Calculated properties

Compound  Space group  System  measured  Method  Remark  Result
monoclinic dicopper tin trisulfide  -  -  formation enthalpy -264 kJ/mol, or -0.456 eV per atom (from its formation enthalpy from sulphides)  RPBE  doubtful: it includes the strain energy of another functional's geometry  formation enthalpy -0.25 eV per atom
SnGeS4  -  neutral S vacancy in a sheet, 24-atom cell  -  DFT (PBE)  doubtful  CBM depth below vacuum 5.33 eV
InAs (indium arsenide)  -  (001)-oriented slab, roughly 14 Å in thickness, outermost As sites occupied by P  -  DFT-LDA  -  calculated E_gap 0.00 eV
monoclinic InGa5As6  Cm  (010) face, 6.1 Å thin film  -  DFT-LDA  -  ionization potential 5.09 eV
CsCl-type LiAg  Pm-3m  (110) face, 11.1 Å thin film  -  DFT-LDA  -  workfunction 3.69 eV
Al2CO  R3m  -  -  HSE06 hybrid DFT  -  calculated E_gap 0.31 eV
tetragonal Cd2SeS  P-4m2  -  -  AM05  doubtful: it includes the strain energy of another functional's geometry  mixing enthalpy with respect to F-43m CdS and F-43m CdSe 6.148 meV/atom
MnNbBr6  P-31m  -  -  rev-vdW-DF2  -  cell length a 6.574 Å; unit cell dimension c 6.106 Å
monoclinic RuCo2NiSi8  Cm  -  -  r2SCAN meta-GGA  -  atomic volume 13.3 Å³ per atom
orthorhombic TiTa  Cmmm  (010) face, 9.2 Å thin film  -  DFT (PBEsol)  -  workfunction 4.73 eV
trigonal InAlSeTe  P3m1  2D form, 1L  -  rev-vdW-DF2  doubtful  ionization potential 6.28 eV
Sb2Se2Te  R-3m  -  -  PBE+D3  -  hole effective mass (harmonic mean over directions) 0.199 m_0
HfZrSe3S3  Pm  O substituting for S (site 3 of 3), 1 in 12  -  DFT (PBE)  doubtful: it includes the strain energy of another functional's geometry  substitutional energy -1.34 eV
Sn4S7Se  R3m  neutral Sn vacancy (next to 6 S), 24-atom cell  -  DFT-LDA  doubtful: the moment doesn't fit the electron count, so bands are partly filled on this k-mesh  total magnetization of the cell 2.689 Bohr magnetons; largest on-site spin moment 0.238 Bohr magnetons
rhombohedral YScAl2N4  R-3m  neutral scandium vacancy defect, 32-atom supercell  -  DFT (PBEsol)  doubtful: the moment doesn't fit the electron count, so bands are partly filled on this k-mesh  total magnetization of the cell 1.831 Bohr magnetons; largest on-site spin moment 0.159 Bohr magnetons
moncheite (platinum ditelluride)  -  neutral tellurium antisite on the platinum site, 27-atom supercell  -  r2SCAN meta-GGA  -  density of electronic states g(E) within roughly 0.4 eV on either side of the Fermi level 0.378 states/eV per atom
triclinic ZrVTeS7  P1  -  -  DFT (PBEsol)  -  atomic volume 19.2 Å³ per atom
hafnon (hafnium silicate)  -  (110) face, 9.2 Å thin film  -  DFT-LDA  -  nearest-neighbor distance averaged over all atoms 1.705 Å; z_max − z_min of the slab's atomic positions 8.783 Å; shortest nearest-neighbor distance 1.612 Å
orthorhombic AuCu2Al  Pmmm  (110) face, 4.4 Å thin film  -  vdW-DF2  -  surface energy per unit area 0.77 J/m^2
InF3  R-3c  neutral F vacancy, 32-atom cell, In-rich  -  DFT-LDA  doubtful: it includes the strain energy of another functional's geometry  E_f 1.36 eV
Zr3CN2  P-3m1  (10-10) surface, 5.7 Å film  -  DFT (PBE)  doubtful  density of electronic states g(E) within roughly 0.2 eV on either side of the Fermi level 0.522 states/eV per atom
monoclinic In3TeSeS  Cm  2D form, 1L  -  DFT-LDA  -  ionization potential 5.95 eV
orthorhombic InAlN2  Pna21  (100) face, 8.6 Å thin film  -  PET-OMat-S (machine-learned potential)  -  surface energy per unit area 1.58 J/m^2
monoclinic GaAl2BAs4  Pm  neutral gallium vacancy defect, 32-atom supercell  -  r2SCAN meta-GGA  -  average outward relaxation of the first-neighbor shell around the defect -0.191 Å; maximum change in position of a host atom 0.343 Å
rhombohedral TiAl4  R-3m  -  -  PW91  -  density of electronic states g(E) within roughly 0.2 eV on either side of the Fermi level 0.583 states/eV per atom
hexagonal Laves phase YOs2  -  (10-10) face, 9.1 Å thin film  -  DFT (PBEsol)  -  density of electronic states g(E) within roughly 0.2 eV on either side of the Fermi level 1.273 states/eV per atom
Ti4CN3  R-3m  O substituting for N (site 2 of 2), 8.33% O  -  DFT (PBEsol)  -  cell length a 2.993 Å; unit cell dimension c 29.31 Å; mean dopant–neighbour distance over the 6 closest atoms 2.180 Å; ΔV/V (per-atom volumes) 0.246 %
stishovite (silica)  P42/mnm  (001) face, 6.7 Å thin film  SiO2 (phase not stated): mean surface energy 0.307 J/m² (silica)  non-SCC DFTB (tight binding)  -  surface energy per unit area 2.39 J/m^2
NbPS  Immm  neutral P vacancy, 30-atom cell, from the pure elements  -  DFT (PBE)  -  E_f 1.37 eV
monoclinic ZrSnS2Se2  Pm  -  -  DFT (PBEsol)  -  calculated E_gap 0.00 eV
InBi  -  (100) film, about 12 Å thick, with P for the outermost Bi  -  DFT (PBEsol)  -  nearest-neighbor distance averaged over all atoms 2.804 Å; out-of-plane distance between the outermost atoms 9.251 Å; distance from a substituent to the closest unsubstituted atom of the slab 2.605 Å
orthorhombic ZrTi3Si8  Amm2  neutral zirconium antisite on the titanium site (site 1 of 2), supercell size: 36 atoms, reference: pure elements  -  PET-MAD-S 1.6 (machine-learned potential)  -  E_f -0.24 eV